DFT results

Q: What does MACE-MPA-0 (machine-learned potential) give for CoCu3 in R-3m (-1.5% biaxial strain in the (11-20) plane)?
A: The volume per atom is 11.5 Å^3/atom.

Task: estimate the PET-OMat-S (machine-learned potential) result for GeHf3C3Sn in P3m1.
Answer: volume per atom 18.2 Å^3/atom

Q: What does DFT (PBEsol) give for Hf2CuLaO6 in P4/mmm?
A: The volume per atom is 13.1 Å^3/atom.

Task: estimate the rev-vdW-DF2 result for Mo2W2SeTe7 in P3m1 (ε_biax = +2% in the (0001) plane).
Answer: volume per atom 25.7 Å^3/atom

Task: estimate the DFT (r2SCAN) result for Mn3Ir in P63/mmc.
Answer: volume per atom 11.4 Å^3/atom

Task: estimate the LAK result for AlGaN2 in P3m1.
Answer: volume per atom 11.1 Å^3/atom

Task: estimate the DFT (PBEsol) result for TaSb2VO10 in Amm2 (ε_biax = +2.25% in the (010) plane).
Answer: volume per atom 16.5 Å^3/atom

Task: estimate the PET-OMat-S (machine-learned potential) result for Pb2SeTe in R-3m (ε_biax = -0.5% in the (0001) plane).
Answer: volume per atom 32.5 Å^3/atom

Q: What does DFT (r2SCAN) give for NbSi in Cmmm?
A: The volume per atom is 15.7 Å^3/atom.

Q: What does DFT (PBEsol) give for InBNP in P3m1 (-2.4% biaxial strain in the (0001) plane)?
A: The volume per atom is 13.2 Å^3/atom.

Q: What does DFT (r2SCAN) give for eta-InCu2 in P63/mmc (at 10 GPa)?
A: The volume per atom is 13.9 Å^3/atom.

Task: estimate the r2SCAN+D3(BJ) result for bcc Rb (+1% strain applied along the [001] axis).
Answer: volume per atom 92.3 Å^3/atom
In experiments on unstrained Rb (Im-3m), the volume is 88.56 Å³/atom (90 K, diffraction).